Computed values

cadmium zinc telluride (CdZnTe<sub>2</sub>) (P-4m2) (ε = +3% along [110], all other strain components zero) was studied in DFT (r2SCAN), where its electron effective mass equals 0.10 electron masses.
beryllium cadmium sulfide (BeCd<sub>4</sub>S<sub>5</sub>) (I-4) ((001) biaxial strain, ε = +0.75%) was studied in hybrid DFT (HSE06), where its lattice constant a equals 9.002 Å, its lattice constant c equals 5.638 Å, its density equals 4.500 g/cm³, its mean distance to the nearest neighbour equals 2.337 Å, its shortest distance from Be to its first shell of neighbours equals 2.140 Å and its longest distance from Be to its first shell of neighbours equals 2.140 Å.
Within DFT (r2SCAN), strontium aluminum zirconium oxide (SrAl<sub>2</sub>ZrO<sub>6</sub>) (R32) (fixed BaAl<sub>2</sub>ZrO<sub>6</sub> cell) is found to have an electron effective mass of 1.81 electron masses.
Within GW (G0W0@PBE), lanthanum yttrium aluminum oxide (LaYAl<sub>2</sub>O<sub>6</sub>) (R32) is found to have a calculated band gap of 6.89 eV.
vanadium selenide (VSe) (Cmcm) (ε = +3% along [010], all other strain components zero) was studied in DFT (PBEsol), where its largest spin moment on one atom equals 2.058 μB, its energy relative to the unstrained cell equals 4.416 meV/atom and its uniaxial stress, positive in tension equals 3.005 GPa.
rhodium bismuth selenide (RhBiSe) (P2<sub>1</sub>3) (under 3 GPa) was studied in DFT (r2SCAN), where its lattice constant a equals 6.290 Å, its density equals 10.43 g/cm³ and its mean distance to the nearest neighbour equals 2.586 Å. Experimentally, RhBiSe (P213) at ambient pressure has a = 6.283 Å. Experimentally, RhBiSe (pyrite type, P213) at ambient pressure has a density of 10.47 g/cm³ (298 K, ordered, X-ray density).
Within GFN1-xTB (tight binding), gallium aluminum phosphide (Ga<sub>2</sub>AlP<sub>3</sub>) (Cm) (ordering with Cm symmetry, 50% of pairs unlike) is found to have an energy relative to the Cm order with 44% unlike pairs of -1.802 meV/atom.
magnesium mercury zinc telluride (Mg<sub>2</sub>HgZnTe<sub>4</sub>) (P3m1) was studied in SevenNet-0 (machine-learned potential), where its bulk modulus equals 36 GPa.
TaWS5 (C2/c) was studied in PET-OMAD-S (machine-learned potential), where its volume equals 21.1 Å³ per atom.
strontium rhodium fluoride (SrRhF<sub>6</sub>) (R-3m) was studied in PBEsol+DMFT, where its largest lasting moment of a d shell in the paramagnet equals 0.922 μB and its largest instantaneous moment of a d shell equals 1.354 μB.
Within hybrid DFT (HSE06), CrSeBr (C2/m) is found to have a hole mass (harmonic mean over directions) of 0.933 m_e and a largest spin moment on one atom of 3.174 μB.
L10 CoPt (P4/mmm) (-0.5% uniaxial strain along [001]) was studied in optB88-vdW, where its volume equals 13.5 Å³ per atom. In the lab, unstrained CoPt (P4/mmm) shows a volume of 13.34 Å³/atom (diffraction).